{"compound": "terbium phosphate", "space_group": "#141", "method": "PBE0", "formation energy [eV per atom]": -3.2, "experiment": "formation enthalpy -1969 kJ/mol (powder, 298.15 K, oxide-melt solution calorimetry)"}
{"compound": "CsSc(SeO₃)₂", "space_group": "#62", "method": "revPBE+D3", "formation energy [eV per atom]": -1.7}
{"compound": "CdSb", "space_group": "Pbca", "method": "DFT-LDA", "bulk modulus [GPa]": 53}
{"compound": "perovskite cesium calcium chloride", "method": "DFT (PBE)", "volume [Å³ per atom]": 33}
{"compound": "CsCl-type ammonium chloride", "space_group": "#215", "method": "PBE0", "bulk modulus [GPa]": 23, "experiment": "NH4Cl (solid, Pm-3m): bulk modulus 18.2 GPa (single crystal, 300 K, from single-crystal elastic constants, cubic)"}
{"compound": "TlBiS2", "space_group": "R-3m", "method": "vdW-DF-cx", "formation energy [eV per atom]": -0.5}
{"compound": "HoVO4", "space_group": "I41/amd", "method": "r2SCAN, Reuss's bound at 300 K", "bulk modulus [GPa]": 142, "experiment": "bulk modulus 143 GPa (powder, high-pressure X-ray diffraction in argon)"}
{"compound": "cubic strontium fluoride", "method": "PET-OMat (a learned potential that was trained on PBE), at its own relaxed structure and not DFT's", "formation energy [eV per atom]": -3.9, "experiment": "formation enthalpy -1214 kJ/mol (298 K)"}
{"compound": "EuIrGe₃", "space_group": "#107", "method": "revPBE", "spin moment of Eu [μB]": 6.72}
{"compound": "pyrochlore lanthanum hafnate", "method": "revTPSS", "lattice constant a [Å]": 10.774, "experiment": "a = 10.773 Å (cubic pyrochlore, 300 K, powder XRD Rietveld)"}
{"compound": "rock-salt lanthanum monoselenide", "method": "rVV10", "volume [Å³ per atom]": 29, "experiment": "volume 27.60 Å³/atom (diffraction)"}
{"compound": "spessartine (Mn₃Al₂Si₃O₁₂)", "method": "r2SCAN+U", "formation energy [eV per atom]": -2.9, "experiment": "formation enthalpy -5693.6 kJ/mol (spessartine, 298 K)"}
{"compound": "Tl₂TeI₆", "space_group": "#14", "method": "DFT (r2SCAN)", "formation energy [eV per atom]": -0.5}
{"compound": "tetragonal CsPb₂Br₅", "method": "DFT (PBEsol)", "volume [Å³ per atom]": 33}
{"compound": "iridium disulfide", "space_group": "#62", "method": "r2SCANh", "formation energy [eV per atom]": -0.6, "experiment": "formation enthalpy -138 kJ/mol"}
{"compound": "tetragonal BiOCl", "space_group": "P4/nmm", "method": "r2SCAN0", "calculated least direct gap [eV]": 5.16, "experiment": "smallest direct gap 3.5 eV (298 K, optical absorption)"}
{"compound": "RhAs3", "space_group": "Im-3", "method": "r2SCAN+D3", "volume [Å³ per atom]": 19, "experiment": "volume 18.86 Å³/atom (diffraction)"}
{"compound": "half-Heusler titanium nickel tin", "method": "B3LYP", "elastic constant C33 [GPa]": 219, "elastic constant C44 [GPa]": 67.5, "elastic constant C66 [GPa]": 67.5}
{"compound": "TmIn₃", "space_group": "#221", "method": "hybrid DFT (HSE06)", "volume [Å³ per atom]": 24, "experiment": "volume 23.53 Å³/atom (diffraction)"}
{"compound": "hafnium tin carbide MAX phase", "method": "vdW-DF2", "bulk modulus [GPa]": 119, "experiment": "bulk modulus 169 GPa (211 MAX phase, hexagonal, powder, 300 K, high-pressure energy-dispersive XRD in DAC)"}
{"compound": "fluorite thoria", "method": "BLYP", "lattice constant a [Å]": 5.681, "experiment": "a = 5.597 Å (cubic)"}
{"compound": "Li₂SO₄·H₂O", "space_group": "#4", "method": "revPBE", "electronic permittivity": 2.15}
{"compound": "A15 trichromium silicide", "method": "MS2", "elastic constant C33 [GPa]": 541, "elastic constant C44 [GPa]": 146, "elastic constant C66 [GPa]": 146, "experiment": "C44 128.7 GPa (single crystal, ultrasonic wave speeds)"}
{"compound": "half-Heusler ZrCoSb", "method": "vdW-DF-cx", "elastic constant C33 [GPa]": 291, "elastic constant C44 [GPa]": 71.0, "elastic constant C66 [GPa]": 71.0}
{"compound": "calcite-type iron borate", "method": "DFT (PBEsol)", "remark": "the highest of several in any direction", "LO phonon at Γ [cm⁻¹]": 1258}
{"compound": "rock-salt thulium monotelluride", "system": "4f electrons in the valence", "method": "revPBE", "spin moment of Tm [μB]": 1.14}
{"compound": "OsO2", "space_group": "P42/mnm", "method": "revTPSS", "magnetic moment [μB per atom]": 0.0}
{"compound": "BaSi2O5", "space_group": "Pnma", "method": "r2SCAN+rVV10", "lattice constant a [Å]": 13.497, "lattice constant b [Å]": 7.666, "lattice constant c [Å]": 4.588, "experiment": "a = 13.512, b = 7.69, c = 4.634 Å (diffraction, on the paper's own axes)"}
{"compound": "calcium tungstate", "space_group": "#88", "method": "BEEF-vdW", "volume [Å³ per atom]": 14, "experiment": "volume 13.04 Å³/atom (298 K, diffraction)"}
{"compound": "LTB", "space_group": "#110", "method": "HSE06+D3", "static dielectric constant": 6, "experiment": "static permittivity 8.2 (single crystal, surface-wave substrate)"}
{"compound": "vanadium aluminum carbide MAX phase", "method": "SCAN", "remark": "the same as without the splitting, since it is a metal in SCAN", "highest phonon at Γ with LO-TO splitting [cm⁻¹]": 706}
{"compound": "marcasite-type RuSb2", "space_group": "Pnnm", "system": "on the r2SCAN structure", "method": "HISS", "calculated band gap [eV]": 0.8, "experiment": "band gap 0.29 eV (orthorhombic marcasite-type, single crystal, electrical resistivity)"}